Calculated properties

According to PBEsol+D3(BJ), CdSn5O6 (space group Pm, no. 6) has a D(E) averaged from about 0.4 eV below to about 0.4 eV above EF of 0.107 states/eV per atom. According to PET-MAD-S 1.6+D3(BJ) (machine-learned potential), Bi3SbSe8 (space group P1, no. 1) has a B0 of 24 GPa. At the HSE06 level, the (110) surface of Mg3Y2Sc (space group P4/mmm, no. 123) (7.8 Å film) shows a calculated E_gap of 0.0 eV. According to BEEF-vdW, FeSi-type RuSi (space group P213) has a calculated widest band gap in the vicinity of the Fermi level of 0.229 eV and a calculated ε(lowest unoccupied) − ε(highest occupied) of 0.229 eV. Experiment gives RuSi (P213) a band gap of 0.26 eV (electrical transport).